GeV2O5 [C2/c] | r²SCAN | bulk modulus K: 220 GPa
Ca4AuSb3 [C2/c] | r2SCAN+rVV10 | theoretical energy band gap: 1.04 eV
HfCuIn [F-43m] | PBEsol | formation energy from the elements: -0.17 eV atom⁻¹
Gd2SnO4 [P21/m] | r2SCAN+rVV10 | density: 6.84 g/cm^3 | energy relative to the most stable decomposition products: 85 meV/atom | cohesion energy: 6.42 eV atom⁻¹
Fe3Ir4B [P63/mmc] | r²SCAN | highest magnetic moment on any atom: 3.17 μ_B | Js: 0.40 T | absolute value of the spin polarization at EF: 14 % | energy by which FM order is favored over the best competing order: -86.6 meV per magnetic atom
Fe2Nb4O13 [C2/m] | r2SCAN+U+rVV10 | density: 4.59 g/cm^3
Sc5MgSi [Cmcm] | r²SCAN (remark: the magnetic order is undecided) | magnetic moment per atom: 0.27 Bohr magnetons per atom
BeMnF6 [P21/c] | r²SCAN (remark: the crystal is unstable) | ΔE for F2 release: 2.91 eV per molecule
Cs2BaI4 [C2] | diffusion Monte Carlo on cohesion (with LDA's fixed nodes) | diffusion Monte Carlo cohesive energy: 3.17 eV atom⁻¹
ZrMnFe [P3m1] | r²SCAN | bulk modulus K: 93 GPa
akimotoite (MgSiO3) | r²SCAN | shear modulus: 134 GPa | E-modulus: 332 GPa [experiment: shear modulus = 130 GPa (Brillouin scattering); MgSiO3 (phase not stated): Young's modulus = 90 GPa (ceramic)]
Sr2AlIrS5 [P21/c] | r²SCAN | magnetic moment per atom: 0.00 Bohr magnetons per atom
Mn4NiPt3 (213) surface [I4/mmm] | r²SCAN | surface formation energy: 2.07 J/m^2
HgNi3O4 [R-3m] | r2SCAN+U | formation energy from the elements: -0.95 eV atom⁻¹
LaTa2NbN6 [P21/c] | HSE06 | theoretical energy band gap: 2.31 eV
NiMoO3 [R3c] | r2SCAN+U | cell volume per atom: 10.8 A^3/atom
Al2B5 [Cmmm] | r²SCAN | cell volume per atom: 8.8 A^3/atom
Ni2MoO5 [P-1] | r2SCAN+U | formation energy from the elements: -1.57 eV atom⁻¹
ScSbO4 [I41md] | r²SCAN | cell volume per atom: 11.8 A^3/atom
AlOsO4 [Cmmm] | r²SCAN | bulk modulus K: 241 GPa
NiSc2O4 [P21/c] | r2SCAN+U | cell volume per atom: 11.1 A^3/atom
Mo3Te5 [R-3m] | r2SCAN+rVV10 | density: 7.53 g/cm^3 | energy relative to the most stable decomposition products: 36 meV/atom | cohesion energy: 4.08 eV atom⁻¹ | electronic density of states at the Fermi level N(EF): 0.23 per eV per atom
CaZnUO5 [Pm] | r²SCAN | theoretical energy band gap: 0.51 eV
CsPdF4 [C2/c] | r²SCAN | ΔE for F2 release: 3.93 eV per molecule | relative mass loss Δm/m0 for the first F2 release step: 2.0 %
CuAlSnF7 [P1] | r2SCAN+rVV10 | formation energy from the elements: -2.80 eV atom⁻¹
VMo2S6 [Cmcm] | r2SCAN+rVV10 | magnetic moment per atom: 0.00 Bohr magnetons per atom
Cr2GeO5 [P21/c] | r2SCAN+U | formation energy from the elements: -2.20 eV atom⁻¹
SrCr2Te4 [Imma] | HSE06 | theoretical energy band gap: 0.21 eV
P2S5 [C2] | r2SCAN+rVV10 | formation energy from the elements: -0.18 eV atom⁻¹ [experiment: P4S10 (P-1): formation enthalpy = -309 kJ/mol (298 K)]
YGe3N3 [P6322] | r²SCAN | magnetic moment per atom: 0.00 Bohr magnetons per atom
LaMnSnO5 [Pc] | r2SCAN+U | density: 6.18 g/cm^3
Ru2Cu4Si [C2/m] | r²SCAN | cell volume per atom: 12.1 A^3/atom